- NaMoO3 in Pm-3m: r2SCAN+rVV10 cell volume per atom 11.5 Å³/atom
- trigonal TiCd2 in P-3m1, No. 164: PBEsol cell volume per atom 18.9 Å³/atom
- trigonal HfZnAs2 in P3m1, No. 156: HSE06 cell volume per atom 21.8 Å³/atom
- triclinic BiTcO5 in P-1, No. 2: r2SCAN+rVV10 cell volume per atom 15.9 Å³/atom
- Ag5Ga6O12 in P21/m: r2SCAN cell volume per atom 12.3 Å³/atom
- LaSi in I41/amd: r2SCAN+rVV10 cell volume per atom 25.7 Å³/atom [experimental value: LaSi (Pnma): volume 25.16 Å³/atom (diffraction)]
- triclinic Ca4TiN4 in P-1, No. 2: r2SCANh cell volume per atom 15.6 Å³/atom [experimental value: volume 15.77 Å³/atom (diffraction)]
- monoclinic ordered Hf0.5Ti0.5O2 in C2/c, No. 15: r2SCAN cell volume per atom 12.7 Å³/atom
- orthorhombic LuZr2As3 in Fmmm, No. 69: r2SCAN cell volume per atom 21.1 Å³/atom
- HgIn2Se4 in Fd-3m: r2SCAN+rVV10 cell volume per atom 26.5 Å³/atom [experimental value: HgIn2Se4 (I-4): volume 28.00 Å³/atom (diffraction)]
- tetragonal TaOsIrZn in P4_2/mmc, No. 131: r2SCAN cell volume per atom 14.8 Å³/atom
- Cu15InAl16Te16S16 in P1, no spin: B3LYP cell volume per atom 24.3 Å³/atom
- monoclinic Cs4CuInGe2S8 in C2, No. 5: HSEsol cell volume per atom 30.4 Å³/atom
- florenskyite (TiFeP): r2SCAN cell volume per atom 12.6 Å³/atom
- tetragonal Hg5Cd5Te2Se2S6 in I-4, No. 82: r2SCAN+rVV10 cell volume per atom 27.5 Å³/atom
- BiO2 in C2/c: r2SCAN cell volume per atom 14.3 Å³/atom [experimental value: volume 13.98 Å³/atom (diffraction)]
- Re3Ir4 in P63/m: r2SCAN cell volume per atom 14.3 Å³/atom
- monoclinic Mg2V4O9 in C2/c, No. 15: r2SCAN cell volume per atom 9.9 Å³/atom
- monoclinic La(SH)2Cl in P2_1/m, No. 11: r2SCAN+rVV10 cell volume per atom 19.2 Å³/atom
- orthorhombic ScRhMo2O8 in Immm, No. 71: r2SCAN+U cell volume per atom 11.2 Å³/atom
- orthorhombic HfNiP in Pnma, No. 62: r2SCAN cell volume per atom 13.7 Å³/atom
- orthorhombic LiCu3Si in Cmcm, No. 63: r2SCAN cell volume per atom 11.5 Å³/atom
- tetragonal SrNdGaO4 in P4/nmm, No. 129: r2SCAN cell volume per atom 13.8 Å³/atom
- orthorhombic CsSc4Ir12Zn2Sn2 in Cmmm, No. 65: r2SCAN cell volume per atom 18.3 Å³/atom
- trigonal MgHf2 in P-3m1, No. 164: r2SCAN cell volume per atom 22.6 Å³/atom
- tetragonal SrBiSe2 in P4/mmm, No. 123: r2SCAN+rVV10 cell volume per atom 29.4 Å³/atom
- tetragonal TiNbReHg in P4/nmm, No. 129: r2SCAN cell volume per atom 17.6 Å³/atom
- WMo2O8 in C2/m: r2SCAN+U+rVV10 cell volume per atom 13.4 Å³/atom
- orthorhombic CsAlTiO4 in Pna2_1, No. 33: r2SCAN+rVV10 cell volume per atom 17.9 Å³/atom
- monoclinic CuZnSc2GaO6 in P2_1/m, No. 11: r2SCAN cell volume per atom 11.9 Å³/atom
- monoclinic Mg5InGa6Al3Te20 in C2, No. 5: r2SCAN cell volume per atom 33.1 Å³/atom
- Co3BeGe2 in Amm2: r2SCAN cell volume per atom 12.9 Å³/atom